B$_{7}$CNb$_{4}$ in P-6m2, hexagonal | DFT-r2SCAN | volume per atom: 10 Å³ per atom
BaLiSb in P4/nmm, tetragonal | DFT-r2SCAN | volume per atom: 31 Å³ per atom; vs observed: BaLiSb (P63/mmc): volume = 31.22 Å³/atom (293 K, diffraction)
Cu$_{2}$RhSe$_{4}$ in P2/m, monoclinic | DFT-r2SCAN | volume per atom: 19 Å³ per atom
Li2IrCl6 in R-3 | rVV10 | volume per atom: 21 Å³ per atom
Ba$_{3}$Cu$_{2}$O$_{5}$ in Immm, orthorhombic | DFT-PBEsol | volume per atom: 16 Å³ per atom
HgLa$_{4}$Pt$_{6}$Sn$_{8}$Zn in I-42m, tetragonal | optPBE-vdW | volume per atom: 24 Å³ per atom
SbZnZr$_{4}$ in P4/mcc, tetragonal | PET-MAD-S 1.6 (machine-learned potential) | volume per atom: 22 Å³ per atom
Co$_{3}$InO$_{8}$Tl in Cm, monoclinic | DFT-HSE06 | volume per atom: 11 Å³ per atom
GaS in C2/m, monoclinic | r²SCAN+D3(BJ) | volume per atom: 21 Å³ per atom; vs observed: GaS (P63/mmc): volume = 21.57 Å³/atom (diffraction)
Ir$_{4}$Pd$_{5}$ in I4/mmm, tetragonal | DFT-HSE06 | volume per atom: 14 Å³ per atom
Re2WNi12 in I4/m | DFT-PBEsol | volume per atom: 11 Å³ per atom
GaMgRu in Amm2, orthorhombic | DFT-r2SCAN | volume per atom: 15 Å³ per atom